Calculated properties

[PBEsol] Zn5Zr [Cmmm, orthorhombic]: DOS within ~0.2 eV of E_F = 0.373 states/eV per atom, Voigt–Reuss–Hill shear modulus = 54.18 GPa, polycrystalline Young's modulus (Hill) = 138.4 GPa, Poisson's ratio (Voigt–Reuss–Hill average) = 0.278, v_L (polycrystal) = 4.828 km/s, transverse elastic wave velocity in the polycrystal = 2.679 km/s
[r2SCAN] cubic rhenium trioxide [Pm-3m, cubic], at 12 GPa: DOS within ~0.2 eV of E_F = 0.197 states/eV per atom, mean Fermi speed = 9.497 10⁵ m/s, Drude plasma energy ħω_p averaged over directions = 6.094 eV, (ρλ)_avg over directions = 12.56 10⁻¹⁶ Ω m²; vs observed: ReO3 (Pm-3m) at ambient pressure: plasma energy = 5.5 eV
[LDA] CuMo [P4/mmm, tetragonal]: DOS within ~0.2 eV of E_F = 0.669 states/eV per atom, mean Fermi speed = 5.978 10⁵ m/s
[LDA] Sc2Te [I4/mmm, tetragonal], +3% biaxial strain in the (001) plane: DOS within ~0.2 eV of E_F = 1.051 states/eV per atom, E(ε) − E(0) = 15.08 meV/atom, average in-plane stress (tensile positive) = 3.549 GPa